Calculated properties

## orthorhombic TaOsSi (#62)
r2SCAN results
bulk elastic modulus: 281 GPa

## rock-salt TaC (Fm-3m)
r2SCAN results
bulk elastic modulus: 341 GPa
lab value: bulk modulus = 344 GPa (room-temperature experiment of Brown et al. 1966)

## La4ZrSnSb4 (I4/m)
r2SCAN results
bulk elastic modulus: 59 GPa

## post-perovskite sodium magnesium fluoride
r2SCAN+rVV10 results
bulk elastic modulus: 75 GPa
lab value: bulk modulus = 54 GPa (powder, high-pressure XRD equation of state extrapolated to zero pressure)

## rhombohedral LuBiO4 (#166)
PBE results
bulk elastic modulus: 156 GPa

## orthorhombic indium oxyhydroxide (InO(OH)) (#31)
PBE results
bulk elastic modulus: 114 GPa

## hexagonal Sc2OS (#194)
PBE results
bulk elastic modulus: 128 GPa

## rhombohedral In2Po2Te (#160)
r2SCAN+rVV10 results
bulk elastic modulus: 29 GPa